Compound, Symmetry, Case, Theory, Remark, Result, experimental value
K3BiCd2O6, C2/m, -, hybrid DFT (HSE06), -, calculated minimum direct energy gap 2.74 eV; calculated fundamental gap including spin–orbit effects 2.62 eV, -
K2SiF6, Fm-3m, -, hybrid DFT (HSE06), -, calculated minimum direct energy gap 10.16 eV, "optical gap = 9.6 eV (powder, 7.3 K, exciton peak in synchrotron VUV luminescence excitation spectrum)"
lanthanum yttrium chromium oxide (LaYCrO6), P-1, -, DFT (r2SCAN), -, calculated minimum direct energy gap 2.15 eV, -
rubidium niobium oxide (RbNbO3), Fd-3m, -, hybrid DFT (HSE06), -, calculated minimum direct energy gap 4.78 eV, -
Ge3O5, P2_1/c, -, DFT (r2SCAN), -, calculated minimum direct energy gap 2.92 eV, -
HgZnI2, I-4m2, -, hybrid DFT (HSE06), -, calculated minimum direct energy gap 3.23 eV; calculated fundamental gap including spin–orbit effects 3.04 eV, -
manganese scandium selenide (Mn2Sc2Se5), Cm, -, r2SCAN+rVV10, -, calculated minimum direct energy gap 0.65 eV, -
TaC2O6, P1, -, r2SCAN+rVV10, -, calculated minimum direct energy gap 1.98 eV, -
ZrSi2N4, P-3m1, -, hybrid DFT (HSE06), -, calculated minimum direct energy gap 2.33 eV, -
strontium manganese oxide (Sr2Mn2O5), Pbam, -, r2SCAN+U, -, calculated minimum direct energy gap 1.97 eV, -
Sc2Ge3N6, P2_1/m, non-spin-polarized, DFT (r2SCAN), -, calculated minimum direct energy gap 1.33 eV, -
tetragonal PrVO4, I4_1/amd, -, hybrid DFT (HSE06), 4f levels left out, calculated minimum direct energy gap 4.62 eV, band gap = 3.06 eV (optical absorption)
Sr2AsN3, Cmc2_1, non-spin-polarized, DFT (r2SCAN), -, calculated minimum direct energy gap 2.68 eV, -
stannite CuZn2InS4, -, -, hybrid DFT (HSE06), -, calculated minimum direct energy gap 2.05 eV, -
CaMnO(SeO3), C2, -, r2SCAN+U, -, calculated minimum direct energy gap 1.61 eV, -
Ba2Sb2Te5, P2_1/c, non-spin-polarized, HSEsol, -, calculated minimum direct energy gap 1.32 eV; crystallographic density Dx 6.03 g/cm^3, -